Calculations on the HgZn5Te6(010) surface (Cm) (13.0 Å film) with PBEsol+D3 yield a calculated bandgap of 1.5 eV.
Calculations on BaSrZrSnO6 (F-43m) with HSE03 yield a calculated bandgap of 5.8 eV.
With HSE06@PBE, we obtain for the In2GaP3(100) surface (I-4m2) (4.1 Å film) a calculated bandgap of 2.2 eV.
With r2SCAN+rVV10, we obtain for W4Cr (R-3m) a calculated bandgap of 0.0 eV.
With DFT (r2SCAN), we obtain for CsCl-type SiCo (Pm-3m) a calculated bandgap of 0.0 eV.
Calculations on the rocksalt LaAs(001) surface (Fm-3m) (6.1 Å film) with DFT (r2SCAN) yield a calculated bandgap of 0.4 eV.
With r2SCAN+D4, we obtain for the KAg2AsO4(100) surface (I-42m) (14.7 Å film) a calculated bandgap of 0.9 eV.
As measured, bulk BiSbSe2Te (tetradymite solid solution, R-3m) has a band gap of 0.3 eV (77 K, scanning tunneling spectroscopy). With HSE06@PBE, we obtain for a nanosheet of BiSbSe2Te (P2/m) (1 layer) a calculated bandgap of 1.4 eV.
With HSE06@PBE, we obtain for the CdHgS2(11-20) surface (P3m1) (8.4 Å film) a calculated bandgap of 2.1 eV.
Experimentally, bulk MoO3 (orthorhombic alpha-MoO3, Pnma) has a band gap of 3.2 eV. Calculations on a nanosheet of epsilon-MoO3 (2 layers) with HSE06@PBE yield a calculated bandgap of 3.3 eV.
With DFT-LDA, we obtain for MoSeTe (R3m) a calculated bandgap of 0.5 eV.
Experiment gives CsFe2As2 (I4/mmm) a band gap of 0 eV (a metal, no gap). With PW91, we obtain for CsFe2As2 (I4/mmm) a calculated bandgap of 0.0 eV.
With RPBE, we obtain for SnGeO4 (Cmmm) a calculated bandgap of 1.1 eV.
Calculations on Sn3Si5 (P-43m) with DFT (PBEsol) yield a calculated bandgap of 0.4 eV.
With PBE0@PBE, we obtain for PbCl2-type BaCl2 a calculated bandgap of 7.1 eV.
Calculations on the (11-20) surface of Cs2PtC2 (P-3m1) (8.6 Å film) with HSE06@PBE yield a calculated bandgap of 1.3 eV.